Calculations on Sc4TaRu5 (P4/mmm) with r2SCAN+rVV10 yield a magnetic moment of 0.00 μB per atom.
Calculations on tetragonal Al3Co4Fe (P4/mmm) with DFT-r2SCAN (remark: the magnetic order is undecided) yield a magnetic moment of 0.68 μB per atom.
Calculations on Y2BeC2 (I4/mmm) with r2SCAN+rVV10 yield a density ρ of 4.57 g/cm3, an E_hull (compound itself excluded from the hull) of 4 meV atom⁻¹, an E_coh per atom of 6.01 eV per atom and a N(EF) of 0.17 per eV per atom.
Calculations on the (11-20) surface of ZnAlSbTe (R3m) with r2SCAN+rVV10 yield an IP of 5.24 eV.
With QSGW with the vertex, we obtain for Ga3AlN4 (Pm) a QP energy gap at the vertex-corrected QSGW level of 4.48 eV and a smallest direct gap in vertex-corrected quasiparticle self-consistent GW of 4.48 eV. In the lab, Al0.25Ga0.75N (alloy) shows an optical gap of 4.2 eV (film, nanostructure, 10 K, approximate absorption edge, waveguide layer in GaN quantum dot heterostructure, photoluminescence excitation). In the lab, Ga3AlN4 (alloy, P63mc) shows a band gap of 3.95 eV (film, 106 nm, 300 K, spectroscopic ellipsometry).
Calculations on orthorhombic Ga3Ho4Ge (Pmm2) with DFT-r2SCAN yield a mean atomic volume of 22.9 Å^3/atom.
Calculations on the (20-3) surface of V4Al5 (C2/m) with DFT-r2SCAN yield a workfunction of 3.56 eV.
With r2SCAN+rVV10, we obtain for Al2S3 (Cc) (no spin) a mean atomic volume of 21.4 Å^3/atom.
Calculations on the (201) surface of K2V3O8 (P4bm) with r2SCAN+U yield a specific surface energy of 0.54 J m-2.
With DFT-HSE06, we obtain for α-SnSe (Pnma) a theoretical Eg of 1.04 eV. When it is measured, the band gap is 0.9 eV (orthorhombic).
Calculations on Ba2Pd3 (Cmcm) with DFT-r2SCAN yield a shear modulus G of 17 GPa and a Young's modulus of elasticity of 46 GPa.
With DFT-HSE06, we obtain for MgCd3Se4 (Pmn21) a theoretical direct band gap of 2.10 eV.
Calculations on a (102)-oriented surface of defect chalcopyrite mercury gallium selenide (I-4) (atoms: as cut, against: GaAs) with r2SCAN+rVV10 yield a semilocal ionization energy of 5.78 eV and an electron affinity Eea calculated with a semilocal XC functional of 4.49 eV.
Calculations on tetragonal SnZnRb2Se4 (I-4) with DFT-r2SCAN yield a magnetic moment of 0.00 μB per atom.
Calculations on mullite-type Al4Bi2O9 with DFT-r2SCAN yield a magnetic moment of 0.00 μB per atom.
With DFT-PBEsol, we obtain for a (103)-oriented surface of tetragonal MgCu2SiTe4 (I-42m) a specific surface energy of 0.43 J m-2.
With DFT-r2SCAN, we obtain for Heusler SnTiPd2 (Fm-3m) a mean atomic volume of 16.6 Å^3/atom.
With DFT-r2SCAN, we obtain for orthorhombic Pd5Mg3 (Pbam) a density ρ of 8.18 g/cm3, an E_coh per atom of 3.83 eV per atom and a N(EF) of 0.275 per eV per atom.
Calculations on Sr2TeF2 (I4/mmm) with DFT-HSE06 yield a theoretical direct band gap of 3.47 eV.
With the study of a defect in DD-RSH-CAM (in r2SCAN+rVV10's lattice), we obtain for a gallium antisite on the silver site (Ga(Ag)) in monoclinic GaZnAgTe3 (Cm) a depth of the defect donor level below the conduction band edge (DD-RSH-CAM functional) of 0.49 eV and a deepest defect level from the nearest band edge (DD-RSH-CAM) of 0.49 eV.
Calculations on a (10-14)-oriented surface of rhombohedral CuMg2Li2 (R-3m) with DFT (LDA) yield a specific surface energy of 0.91 J m-2.
With r2SCAN+rVV10, we obtain for hexagonal SnAg3Li3 (P63/m) a magnetic moment of 0.00 μB per atom.
With DFT-r2SCAN, we obtain for rhombohedral Ti42ON28 (R-3) (NM calculation) a density ρ of 5.15 g/cm3, an E_coh per atom of 6.36 eV per atom and a N(EF) of 0.312 per eV per atom.
Calculations on sulvanite-type copper vanadium telluride with HSE06 with spin-orbit coupling where it matters, averaged at 300 K, over all directions yield a HSE06 mean hole effective mass mh* of 0.46 m₀.